Computed values

Task: estimate the HSE06 result for Fe2Pd3Zn (space group P4/mmm).
Answer: volume 14.5 Å³/atom

Task: estimate the AM05 result for SnGeC2 (space group Cmmm).
Answer: volume 14.8 Å³/atom

Q: What does MACE-MPA-0 (machine-learned potential) give for HgS (space group P42/mnm)?
A: The volume is 28.6 Å³/atom.
In the lab, HgS (F-43m) shows a volume of 25.05 Å³/atom (diffraction).

Q: What does r2SCAN give for BeCd6S7 (space group R3m)?
A: The volume is 23.8 Å³/atom.

Q: What does r2SCAN+rVV10 give for CoP (space group Pnma)?
A: The volume is 11.2 Å³/atom.
In experiments on CoP (Pnma), the volume is 11.66 Å³/atom (diffraction).

Q: What does PBEsol give for S2Ti (space group P21/c)?
A: The volume is 17.2 Å³/atom.
In the lab, S2Ti (C2/m) shows a volume of 39.12 Å³/atom (diffraction).

Q: What does r2SCAN give for CoAlGe (space group P4/nmm) (-1% biaxial strain in the (110) plane)?
A: The volume is 13.9 Å³/atom.

Task: estimate the rev-vdW-DF2 result for Pt2SSe (space group Fmmm) (uniaxial strain ε = -2.25% along [100]).
Answer: volume 20.2 Å³/atom

Q: What does HISS give for CMgNiRh2 (space group P4/mmm) (-2.4% biaxial strain parallel to (110))?
A: The volume is 11.7 Å³/atom.

Task: estimate the r2SCAN result for Al2AsIn3Sb4 (space group R3m) (-0.5% biaxial strain parallel to (0001)).
Answer: volume 31.2 Å³/atom

Task: estimate the PET-OMAD-S+D3(BJ) (machine-learned potential) result for Al2GaInN4 (space group R-3m).
Answer: volume 9.4 Å³/atom

Q: What does PBEsol+D3(BJ) give for K4SiCN4 (space group C2/m)?
A: The volume is 18.6 Å³/atom.